{"compound": "In3 N7 Sc4", "space_group": "I4/mmm", "method": "WC", "volume [Å³/atom]": 11.8}
{"compound": "Co1 Li1 Si1 Zr1", "space_group": "P4/nmm", "method": "DFT (PBEsol)", "volume [Å³/atom]": 13.3}
{"compound": "Cr5 Ni3", "space_group": "Cmmm", "method": "MACE-MPA-0 (machine-learned potential)", "volume [Å³/atom]": 11.3}
{"compound": "SrIrFe", "space_group": "Imma", "method": "DFT (PBEsol)", "volume [Å³/atom]": 17.9}
{"compound": "Ba2 In7 Sn1", "space_group": "P-4m2", "method": "DFT (r2SCAN)", "volume [Å³/atom]": 30.6}
{"compound": "Au1 Cu1 Ni1 Sr1", "space_group": "Pm", "system": "-0.5% biaxial strain in the (100) plane", "method": "DFT (LDA)", "volume [Å³/atom]": 19.6}
{"compound": "Nb1 W8", "space_group": "I4/mmm", "system": "-3% biaxial strain in the (001) plane", "method": "MACE-MPA-0 (machine-learned potential)", "volume [Å³/atom]": 15.7}
{"compound": "Co1 Pt1 Si2 W2", "space_group": "R-3m", "method": "r²SCAN+rVV10", "volume [Å³/atom]": 16.0}
{"compound": "Sr2BiI", "space_group": "P4/mmm", "method": "TM", "volume [Å³/atom]": 38.4}
{"compound": "Cu6 Ti2 W1", "space_group": "P6/mmm", "method": "DFT (PBEsol)", "volume [Å³/atom]": 12.7}
{"compound": "Mg4Sc6HfZr", "space_group": "I4/mmm", "system": "+2% biaxial strain in the (001) plane", "method": "hybrid DFT (HSE06)", "volume [Å³/atom]": 23.9}
{"compound": "Ag1 Cl1 Rb2", "space_group": "Cmcm", "method": "DFT (LDA)", "volume [Å³/atom]": 34.5}
{"compound": "P (phosphorus)", "space_group": "Pa-3", "system": "at 4.5 GPa", "method": "HSE06+D3(BJ)", "volume [Å³/atom]": 13.0, "lab value": "P (Cmce) at ambient pressure: volume 19.03 Å³/atom (293 K, diffraction)"}
{"compound": "FeSi (iron monosilicide)", "space_group": "F-43m", "method": "MACE-MPA-0 (machine-learned potential)", "volume [Å³/atom]": 17.8}
{"compound": "Co4 Ti3 V1", "space_group": "P4/mmm", "method": "optPBE-vdW", "volume [Å³/atom]": 13.0}
{"compound": "Pb7 S8 Sn1", "space_group": "Fm-3m", "method": "MACE-MPA-0 (machine-learned potential)", "volume [Å³/atom]": 27.0}
{"compound": "As4 Ir3 La2 Mn1", "space_group": "P-4m2", "method": "SevenNet-0 (machine-learned potential)", "volume [Å³/atom]": 19.2}
{"compound": "V2Nb3MoC4", "space_group": "P3m1", "method": "PET-OMat-S (machine-learned potential)", "volume [Å³/atom]": 12.5}
{"compound": "Co1 Ir2 Zr1", "space_group": "P4/mmm", "system": "-2.4% biaxial strain in the (100) plane", "method": "DFT (r2SCAN)", "volume [Å³/atom]": 14.2}
{"compound": "Co6Mg3Al2Si", "space_group": "Immm", "system": "at 1.5 GPa", "method": "hybrid DFT (HSE06)", "volume [Å³/atom]": 11.5}
{"compound": "Ir1 Si1 Ti1", "space_group": "Pnma", "system": "at 15 GPa", "method": "DFT (r2SCAN)", "volume [Å³/atom]": 13.7}
{"compound": "Al1 Ba1 Cu1 F6", "space_group": "P312", "system": "at 1.5 GPa", "method": "MACE-MPA-0 (machine-learned potential)", "volume [Å³/atom]": 15.5}
{"compound": "Co3Pt2Fe3", "space_group": "R-3m", "method": "EAM (force field)", "volume [Å³/atom]": 11.6}
{"compound": "Co1 Rh1 Ta1 Zn1", "space_group": "F-43m", "system": "+2.4% biaxial strain in the (110) plane", "method": "WC", "volume [Å³/atom]": 13.9}
{"compound": "O1 Te1 Zr1", "space_group": "P63mc", "method": "DFT (LDA)", "volume [Å³/atom]": 18.7}
{"compound": "ordered Sc0.2Al0.8N", "space_group": "Immm", "system": "-1.2% biaxial strain in the (001) plane", "method": "DFT (PBEsol)", "volume [Å³/atom]": 8.8}
{"compound": "Ca2 Rh3 Zn1", "space_group": "R-3m", "system": "-1% uniaxial strain along [0001]", "method": "DFT (PBEsol)", "volume [Å³/atom]": 17.2}
{"compound": "Nb12 Ta2 Ti1", "space_group": "I4/m", "system": "-2.25% uniaxial strain along [001]", "method": "DFT (r2SCAN)", "volume [Å³/atom]": 17.8}
{"compound": "Mo3MnIr4", "space_group": "Cmmm", "method": "DFT (PBEsol)", "volume [Å³/atom]": 14.1}
{"compound": "Ba1 Bi1 Na1 O6 Ti1", "space_group": "F-43m", "method": "SCAN+rVV10", "volume [Å³/atom]": 13.2}
{"compound": "C1 Cr1 W1 Zr1", "space_group": "P-6m2", "method": "DFT (PBEsol)", "volume [Å³/atom]": 13.4}
{"compound": "C15H15N3O2", "space_group": "P-1", "system": "at 3 GPa", "method": "vdW-DF2", "volume [Å³/atom]": 8.2, "lab value": "C15H15N3O2 (P-1) at ambient pressure: volume 9.46 Å³/atom (120 K, diffraction)"}